elpasolite CLYC
functional: WC
cell volume per atom: 28 Å3/atom
measured: volume = 28.82 Å³/atom (diffraction)

Li8HfO6 [R-3]
functional: SevenNet-0 (machine-learned potential)
cell volume per atom: 9 Å3/atom

rutile-type zirconia [P42/mnm], ε_biax = -1.2% in the (100) plane
functional: rigid-ion Morse (force field)
cell volume per atom: 13 Å3/atom
measured: unstrained ZrO2 (P21/c): volume = 11.73 Å³/atom (298 K, diffraction)

NbVMoO8 [Cm], uniaxial strain ∥ [001]: -1%
functional: PET-OMat-S (machine-learned potential)
cell volume per atom: 14 Å3/atom

L11 NiCu
functional: WC
cell volume per atom: 11 Å3/atom

Al4GaP7N12 [P3m1]
functional: PBEsol
cell volume per atom: 11 Å3/atom

4H-zinc sulfide [P63mc], ε_biax = -1.6% in the (0001) plane
functional: PET-MAD-S 1.6 (machine-learned potential)
cell volume per atom: 19 Å3/atom
measured: unstrained ZnS (4-layer polytype, P63mc): volume = 19.81 Å³/atom (diffraction)

HfZr2N3 [P-3m1]
functional: PBEsol
cell volume per atom: 12 Å3/atom

Ba2HfTiO6 [P4/mmm]
functional: PET-MAD-S 1.6 (machine-learned potential)
remark: doubtful: the cells may differ in a second way, such as a distortion that only some of them made, so their differences needn't come from the stated change
cell volume per atom: 14 Å3/atom

InScN2 [P-4m2]
functional: PET-OMAD-S (machine-learned potential)
cell volume per atom: 15 Å3/atom

LaTiAsO6 [P312]
functional: PBE
cell volume per atom: 13 Å3/atom

SnPb3Se2Te2 [C2/m]
functional: MACE-MPA-0 (machine-learned potential)
cell volume per atom: 32 Å3/atom

anti-CdI2-type dititanium oxide, ε_biax = -3% in the (0001) plane
functional: PBE
cell volume per atom: 12 Å3/atom

sodium lanthanum sulfide [I41/amd], relaxed from I41/amd
functional: PBEsol
cell volume per atom: 25 Å3/atom

PtSiCSn [P3m1]
functional: rev-vdW-DF2
cell volume per atom: 16 Å3/atom

WMo3N4 [Imm2], uniaxial strain ∥ [001]: -2.4%
functional: PET-MAD-S 1.6 (machine-learned potential)
cell volume per atom: 10 Å3/atom

PZT 50/50 [P4mm], uniaxial strain ∥ [110]: -2%
functional: PET-MAD-S 1.6 (machine-learned potential)
cell volume per atom: 14 Å3/atom

BiGaAl2Sb4 [P-4m2]
functional: PET-OMat-S (machine-learned potential)
cell volume per atom: 33 Å3/atom

antimony selenide [C2/m]
functional: LDA
cell volume per atom: 26 Å3/atom
measured: Sb2Se3 (Pnma): volume = 27.09 Å³/atom (diffraction)

ZrSi3O8 [Fmm2]
functional: PBEsol
cell volume per atom: 21 Å3/atom

hexagonal-diamond germanium [P63/mmc], under 3 GPa pressure
functional: PBEsol
cell volume per atom: 22 Å3/atom
measured: Ge (Fd-3m) at ambient pressure: volume = 22.63 Å³/atom (298 K, diffraction)

InB5P6 [Amm2]
functional: GFN1-xTB (tight binding)
cell volume per atom: 18 Å3/atom

WMoSe4 [P-3m1], +1% biaxial strain in the (0001) plane
functional: PBE+D3(BJ)
cell volume per atom: 20 Å3/atom

Ba2ZrTiO6 [P4/mmm], ε_biax = +1% in the (001) plane
functional: PBE
cell volume per atom: 14 Å3/atom